Calculations on ordered In0.4Ga0.2Al0.4As [I-4m2] with SevenNet-l3i5 (machine-learned potential) yield a volume of 26 Å³ per atom.
Calculations on CoNi2Cu3Zn3Al3 [Cmm2] with r2SCAN+rVV10 yield a volume of 12 Å³ per atom.
With MACE-MPA-0 (machine-learned potential), we obtain for Pd4Ni [Immm] a volume of 15 Å³ per atom.
Calculations on wurtzite CdO with GGA-PBEsol yield a volume of 16 Å³ per atom. In the lab, CdO (Fm-3m) shows a volume of 12.95 Å³/atom (diffraction).
With r²SCAN, we obtain for Mg5Zn [P-62m] a volume of 21 Å³ per atom.
With r²SCAN, we obtain for LaPt2Zn2 [Fmmm] a volume of 19 Å³ per atom.
With r²SCAN, we obtain for Pb7Sn3 [C2/m] (under biaxial strain of +2% in the (001) plane) a volume of 31 Å³ per atom.
Calculations on Ru2NiAl3 [P-3m1] (at 5 GPa) with r²SCAN yield a volume of 12 Å³ per atom.